First-principles data

Calculations on InBN2 (space group P3m1) with rev-vdW-DF2 yield a ρ of 6.390 g/cm³, an average nearest-neighbor distance of 1.868 Å, a lattice parameter along the a axis of 2.976 Å, a lattice parameter c of 10.41 Å and an average first-shell bond length around the In site of 2.096 Å. Calculations on SnGe2SiO8 (space group Cmmm) with WC yield a calculated lowest direct band-gap energy E_dir of 1.752 eV. With SevenNet-l3i5 (machine-learned potential), we obtain for the lanthanum holmium nitride LaHo3N4 (space group Pm-3m) a bulk modulus B_0 of 151 GPa. Calculations on Al2NAs (space group P3m1) (at the lattice parameters of Al2NP) with PET-OMAD-S (machine-learned potential) yield a bulk modulus B_0 of 130 GPa. Calculations on SrSnCSe (space group R3m) (pressure: 2 GPa) with DFT-r2SCAN yield an average v_F of 2.164 10⁵ m/s. With DFT-r2SCAN, we obtain for CuGeO2 (space group P4/nmm) (pressure: 5 GPa) an average volume per atom of 13.2 A^3/atom. With DFT-PBE, we obtain for intermetallic PtAl3 (space group P4/mmm) a ρ of 7.297 g/cm³, an average nearest-neighbor distance of 2.727 Å, a lattice parameter along the a axis of 2.839 Å, a lattice parameter c of 7.794 Å and an average distance from the Pt site to its 12 nearest neighbors of 2.739 Å. Calculations on intermetallic Ni6GaBi (space group Pmm2) (under biaxial strain of +4.5% in the (010) plane) with DFT-PBE yield an average volume per atom of 13.4 A^3/atom. Calculations on In5GaP6 (space group P3m1) (+0.75% uniaxial strain along [0001]) with PET-OMat-S+D3(BJ) (machine-learned potential) yield an elastic strain energy of 0.491 meV/atom and a uniaxial stress (+ tensile, − compressive) of 0.848 GPa. With DFT-PBEsol, we obtain for Pb6SSe3Te2 (space group Pm) (-1.5% [001] uniaxial strain) a lattice parameter along the a axis of 7.617 Å, a unit-cell edge length b of 4.393 Å, a lattice parameter c of 10.55 Å, a ρ of 8.316 g/cm³, an average nearest-neighbor distance of 3.045 Å and a minimum first-shell coordination distance d_min of Se of 3.038 Å. Calculations on the yttrium gallium aluminum nitride Y6GaAlN8 (space group P3m1) with MACE-MPA-0 (machine-learned potential) (remark: without LO-TO splitting) yield a highest-frequency Γ mode without LO–TO splitting of 570 1/cm. With DFT-PBEsol, we obtain for LiIrAu (space group Imma) (-1.2% uniaxial strain along [100]) a calculated band-gap energy of 0.00 eV. Calculations on Fe2AsI (space group P-6m2) with PET-OMat-S (machine-learned potential) (remark: without LO-TO splitting) yield a highest-frequency Γ mode without LO–TO splitting of 279 1/cm. With PBE+D3(BJ), we obtain for In3GaSe2S2 (space group P3m1) a softest optical mode frequency at q = 0 (negative if unstable) of 20.16 1/cm. Calculations on Mg2STe (space group P3m1) (under biaxial strain of +1% in the (0001) plane) with DFT-PBEsol yield a lattice parameter along the a axis of 4.336 Å, a lattice parameter c of 13.64 Å, a ρ of 3.115 g/cm³, an average nearest-neighbor distance of 2.556 Å, a minimum first-shell coordination distance d_min of Te of 2.717 Å and a distance from tellurium to the furthest atom in its first coordination sphere of 2.816 Å. With DFT (LDA), we obtain for the hafnium titanium oxide HfTi3O8 (space group C222) (-1.2% [010] uniaxial strain) a distance from titanium to the furthest atom in its first coordination sphere of 2.021 Å and a mean strain normal to the load axis of 0.353 %. Calculations on an isolated sheet of hafnium tungsten selenide HfWSe4 with DFT-PBEsol yield an average nearest-neighbor distance of 2.572 Å, a thickness between the outermost atoms of 3.332 Å, a lattice parameter along the a axis of 3.471 Å, a unit-cell edge length b of 6.016 Å and an average distance from the W site to its 6 nearest neighbors of 2.560 Å. With DFT-r2SCAN, we obtain for CdGeP2 (space group I-42d) (on the lattice of CdGeAs2) an average nearest-neighbor distance of 2.487 Å and an average distance from the P site to its 4 nearest neighbors of 2.551 Å. Calculations on alpha-Sn with rev-vdW-DF2 yield a density of states N(E) averaged over approximately E_F ± 0.2 eV of 0.086 states/eV per atom, a Hill shear modulus of 20.31 GPa, a Hill-averaged Young's modulus of 51.72 GPa, a C11 of 56.67 GPa, a C12 of 28.74 GPa and a C44 of 26.10 GPa. In experiments on it, the C11 is 69.1 GPa (α (diamond cubic)), the C12 is 29.3 GPa (gray tin) and the C44 is 36.2 GPa (gray tin, 300 K). In experiments on Sn (β (tetragonal), I41/amd), the shear modulus is 20.6 GPa and the Young's modulus is 44 GPa. Calculations on the tantalum sulfide Ta2S5 (space group Pmmn) with DFT-PBEsol yield a ρ of 4.646 g/cm³, an average nearest-neighbor distance of 2.256 Å, a lattice parameter along the a axis of 4.573 Å, a unit-cell edge length b of 14.57 Å and an average first-shell bond length around the S site of 2.552 Å. Calculations on ilmenite MgTiO3 with PET-OMat-S (machine-learned potential) yield a Hill shear modulus of 83.30 GPa, a Hill-averaged Young's modulus of 212.8 GPa, a C11 of 309.5 GPa, a C12 of 130.7 GPa, a C13 of 81.77 GPa and a C33 of 246.0 GPa. With PBE+D3(BJ), we obtain for t-Se a calculated lowest direct band-gap energy E_dir of 0.479 eV. Experiment gives Se (P3221) a smallest direct gap of 1.95 eV (at an unstated temperature). With PET-MAD-S 1.6 (machine-learned potential), we obtain for the molybdenum boride MoB2 (space group P6_3/mmc) (+1.5% [1-100] uniaxial strain) an average volume per atom of 9.2 A^3/atom. Experiment gives unstrained MoB2 (P6/mmm) a volume of 8.14 Å³/atom (diffraction). Calculations on a sheet of Sb2Se2Te (+1.6% biaxial strain in its plane) with DFT (LDA) yield an effective mass of electrons of 0.10 m₀. With DFT-PBEsol, we obtain for Ge4SSeTe2 (space group Pmm2) (remark: doubtful: it includes the strain energy of another functional's geometry) an enthalpy of formation of -0.14 eV per atom. Calculations on wurtzite GaAs (+0.75% [0001] uniaxial strain) with MACE-MPA-0+D3(BJ) (machine-learned potential) yield an average volume per atom of 23.0 A^3/atom. Experimentally, unstrained GaAs (F-43m) has a volume of 22.59 Å³/atom (diffraction). With DFT-PBE, we obtain for Hf2Si2SO7 (space group Cm) (remark: doubtful) an effective mass of electrons of 1.76 m₀. With DFT-PBEsol, we obtain for the tin zinc telluride SnZn3Te4 (space group P4/mmm) (pressure: 4 GPa) a density of states N(E) averaged over approximately E_F ± 0.2 eV of 0.292 states/eV per atom. With DFT-PBEsol, we obtain for the magnesium zinc oxide MgZn4O5 (space group I-4m2) (under biaxial strain of +3% in the (110) plane) an average volume per atom of 12.0 A^3/atom. With DFT-PBEsol, we obtain for Ti2Rh5Cu2Al5 (space group P4mm) a ρ of 7.706 g/cm³, an average nearest-neighbor distance of 2.572 Å, a lattice parameter along the a axis of 2.944 Å, a lattice parameter c of 21.69 Å and an average distance from the Cu site to its 8 nearest neighbors of 2.585 Å. With PBE+D3(BJ), we obtain for Ag2MnSiO4 (space group P-3m1) (+3% biaxial strain in the (0001) plane) a density of states N(E) averaged over approximately E_F ± 0.2 eV of 0.231 states/eV per atom, a spin polarization P close to the Fermi level of -63.02 %, a largest local spin magnetic moment μ_spin of 2.615 μ_B and an average in-plane stress (σ_xx + σ_yy)/2 (tensile > 0) of 9.616 GPa. With PET-OMat-S (machine-learned potential), we obtain for Ge2SSe (space group R-3m) (remark: without LO-TO splitting) a highest-frequency Γ mode without LO–TO splitting of 178 1/cm.